LaIrIn5 (space group P4/mmm) / DFT-PBEsol / E_f: -0.44 eV/atom
InPbO3 (space group P-31m) / LAK (remark: doubtful: it includes the strain energy of another functional's geometry) / E_f: -1.39 eV/atom
AgBiO2 (space group C2/m) / SevenNet-0 (machine-learned potential) / E_f: -0.83 eV/atom
WMo2Pt (space group Ama2) / LAK (remark: doubtful: it includes the strain energy of another functional's geometry) / E_f: -0.03 eV/atom
Y3ScAg4 (space group Im-3m) / DFT (LDA) (remark: doubtful: it includes the strain energy of another functional's geometry) / E_f: -0.33 eV/atom
LaAlCN2O2 (space group P3m1) / r2SCAN+rVV10 / E_f: -1.70 eV/atom
PtIrAl2 (space group I-4m2) / SevenNet-l3i5 (machine-learned potential) / E_f: -0.83 eV/atom
MnGe4S2Se3 (space group R3m) / DFT-PBEsol (remark: not the ground state) / E_f: -0.26 eV/atom
ordered GaP0.2As0.8 (space group Imm2) / DFT (LDA) (remark: doubtful: it includes the strain energy of another functional's geometry) / E_f: -0.33 eV/atom
CdScAsSe (space group R3m) / DFT-PBEsol / E_f: -0.72 eV/atom
MoWS6 (space group C2/m) / revTPSS (remark: doubtful: it includes the strain energy of another functional's geometry) / E_f: -0.20 eV/atom
TiGeTe4 (space group P21212) / MACE-MPA-0 (machine-learned potential) / E_f: -0.30 eV/atom
Ba2SrPbTeS3 (space group Pm) / vdW-DF-cx / E_f: -1.88 eV/atom
Ag3AuSe2 (space group R32) / r2SCAN+D4 / E_f: -0.05 eV/atom [experiment: Ag3AuSe2 (I4132): formation enthalpy -77 kJ/mol (at 298 K, by galvanic cell measurements)]
Ga6ScAlO12 (space group R-3) / MACE-MPA-0 (machine-learned potential) / E_f: -2.29 eV/atom
TiNb2Al2 (space group P4/mbm) / DFT-r2SCAN / E_f: -0.33 eV/atom